Formula & Space group & Case & Functional & Remark & Result & experimental value \\
\hline
monoclinic PdPt₂Sc₂Zr & C2/c, no. 15 & - & SevenNet-0 (machine-learned potential) & - & minimum optical phonon frequency ω_min at the Γ point (imaginary modes negative) -45.37 cm⁻¹ & - \\
tetragonal Ru₂Si₂Zr & I4/mmm, no. 139 & - & PET-OMat-S (machine-learned potential) & - & minimum optical phonon frequency ω_min at the Γ point (imaginary modes negative) 100.1 cm⁻¹ & - \\
orthorhombic C₃GeSi₄ & Pmm2, no. 25 & +2% equibiaxial strain in (001) & r2SCAN meta-GGA & - & minimum optical phonon frequency ω_min at the Γ point (imaginary modes negative) 153.3 cm⁻¹ & - \\
rhombohedral Cu₃Mg₂P & R-3m, no. 166 & - & r2SCAN meta-GGA & - & minimum optical phonon frequency ω_min at the Γ point (imaginary modes negative) 109.6 cm⁻¹ & - \\
CrB-type scandium monosilicide & Cmcm, no. 63 & pressure: 2.5 GPa & PET-OMat-S (machine-learned potential) & - & minimum optical phonon frequency ω_min at the Γ point (imaginary modes negative) 187.5 cm⁻¹ & - \\
Zr3C2N & I4/mmm & - & DFT (PBEsol) & - & minimum optical phonon frequency ω_min at the Γ point (imaginary modes negative) 185.7 cm⁻¹; ρph(300 K) in the ab plane 14.96 uOhm cm; phonon-induced electrical resistivity in the c direction at room temperature 14.53 uOhm cm; electron-phonon coupling constant λ 0.393; mean free path of electrons at room temperature 9.995 nm & - \\
cubic H₆Rb₃Rh & Fm-3m, no. 225 & - & PET-OMat-S (machine-learned potential) & - & minimum optical phonon frequency ω_min at the Γ point (imaginary modes negative) 70.86 cm⁻¹ & - \\
trigonal As₂F₂O₆Ti & P-3, no. 147 & constrained to the TiP₂O₆F₂ lattice & HSE06+D3 & - & minimum optical phonon frequency ω_min at the Γ point (imaginary modes negative) 83.59 cm⁻¹ & - \\
Ni2Ga2Al & P-3m1 & -0.5% biaxial strain in the (0001) plane & DFT (PBEsol) & - & minimum optical phonon frequency ω_min at the Γ point (imaginary modes negative) 151.8 cm⁻¹ & - \\
rhombohedral Na₂O₈PbSe₂ & R-3m, no. 166 & - & MACE-MPA-0 (machine-learned potential) & - & minimum optical phonon frequency ω_min at the Γ point (imaginary modes negative) -65.37 cm⁻¹ & - \\
tetragonal calcium wolframate & I4₁/a, no. 88 & +2.25% shear, axes [110] and [001] & DFT (PBEsol) & - & minimum optical phonon frequency ω_min at the Γ point (imaginary modes negative) 76.19 cm⁻¹ & - \\
tetragonal copper zinc tin sulphide & I-4, no. 82 & - & DFT (PBEsol) & - & minimum optical phonon frequency ω_min at the Γ point (imaginary modes negative) 76.97 cm⁻¹; average lattice thermal conductivity at room temperature 12.46 W/(m K); κL (⊥ c, 300 K) 12.47 W/(m K); c-axis phonon thermal conductivity κph at room temperature 12.44 W/(m K); directionally averaged lattice thermal conductivity at room temperature without isotope scattering 12.71 W/(m K) & thermal conductivity 5.1 W/(m K) (single crystal, 295 K, 3-omega method), thermal conductivity 4.72 W/(m K) (300 K) \\
cubic Ge₃MnNi₄ & Im-3m, no. 229 & - & HSE06 hybrid DFT & not the ground state & minimum optical phonon frequency ω_min at the Γ point (imaginary modes negative) 61.05 cm⁻¹ & - \\
L10 NiPd & P4/mmm, no. 123 & - & r2SCAN meta-GGA & - & minimum optical phonon frequency ω_min at the Γ point (imaginary modes negative) 178.6 cm⁻¹ & - \\
orthorhombic PdRb₂S₂ & Immm, no. 71 & uniaxially strained by -0.5% along [100] & DFT (PBEsol) & - & minimum optical phonon frequency ω_min at the Γ point (imaginary modes negative) 58.29 cm⁻¹; one-third of the trace of the high-frequency dielectric tensor 5.702; polarization-averaged long-wavelength refractive index 2.388 & - \\
cubic AgCl₆LuRb₂ & Fm-3m, no. 225 & - & HSE06 hybrid DFT & - & minimum optical phonon frequency ω_min at the Γ point (imaginary modes negative) -47.68 cm⁻¹ & - \\